Computed values

Ni2In-type Co<sub>2</sub>Ge, at a pressure of 10 GPa by rev-vdW-DF2 -> DOS within ~0.2 eV of E<sub>F</sub> 1.004 states/eV per atom
CdZn<sub>3</sub>O<sub>4</sub> (cadmium zinc oxide) (Cm, no. 8), +2% axial strain along [100] at fixed cross-section by PBE+D3(BJ) -> harmonic mean of the directional hole effective masses 0.296 m₀
Ca<sub>2</sub>HfZrO<sub>6</sub> (calcium hafnium zirconium oxide) (P4/mmm, no. 123) by PBEsol (remark: doubtful) -> harmonic mean of the directional hole effective masses 1.246 m₀
γ-TaNO, +0.8% equibiaxial strain in (001) by rSCAN -> computed electronic band gap 2.6 eV; vs experimental value: unstrained TaNO (C2/m): optical gap 2.15 eV (roughly, at an unstated temperature)
CdSc<sub>2</sub>SnO<sub>6</sub> (cadmium scandium tin oxide) (P-6m2, no. 187), at a pressure of 9 GPa by LDA -> cell volume per atom 12 Å³/atom
TiZr<sub>5</sub>N<sub>6</sub> (titanium zirconium nitride) (P-6m2, no. 187) by SCAN -> DOS within ~0.4 eV of E<sub>F</sub> 0.283 states/eV per atom
SnSi<sub>4</sub>C<sub>5</sub> (R3m, no. 160) by PET-MAD-S 1.6 (machine-learned potential) -> cell volume per atom 11 Å³/atom
TaS<sub>2</sub> (tantalum sulfide), sheet, under an in-plane biaxial strain of -0.75% by PET-MAD-S 1.6 (machine-learned potential) (remark: without LO-TO splitting) -> highest Γ-point phonon frequency 367 cm-1
intermetallic TaNb<sub>3</sub>Co<sub>8</sub> (R3m, no. 160), uniaxially strained by +1.6% along [0001] by PBE (remark: doubtful) -> net magnetization 0.1 μB per atom
WSTe, sheet by PBEsol -> computed E<sub>g</sub>^dir 1.691 eV
intermetallic PdCu<sub>5</sub>Sn<sub>2</sub> (Pm, no. 6) by SevenNet-0 (machine-learned potential) -> cell volume per atom 15 Å³/atom
BeBrCl (Ima2, no. 46) by PBE+D3(BJ) (remark: doubtful) -> harmonic mean of the directional hole effective masses 3.275 m₀
InGa<sub>5</sub>As<sub>6</sub> (indium gallium arsenide) (R3, no. 146) by PBEsol+D3 (remark: doubtful: it includes the strain energy of another functional's geometry) -> formation energy per atom -0.3 eV atom⁻¹
intermetallic RuAl (P-6m2, no. 187) by PBEsol -> lowest optical-branch frequency at the BZ center (negative for an imaginary mode) 232.8 cm-1
Ga<sub>2</sub>AlBN<sub>4</sub> (Pm, no. 6) by PBE -> effective mass of electrons 0.36 m₀
Ni<sub>2</sub>Cu<sub>2</sub>N (nickel copper nitride) (P4/mmm, no. 123) by PBEsol -> theoretical density 8.293 g/cm3, mean nearest-neighbour distance 2.006 Å, unit cell dimension a 3.770 Å, c lattice constant 3.641 Å, average Cu-site bond length (2 nearest neighbors) 1.885 Å